formula, symmetry, experiment, theory, average volume per atom [Å3/atom]
BaYAgSe3, Cmcm, volume 26.36 Å³/atom (diffraction), r2SCAN+rVV10, 26.7
Cs9Mo6Re5O40, "P1, no. 1", -, DFT (r2SCAN), 20.8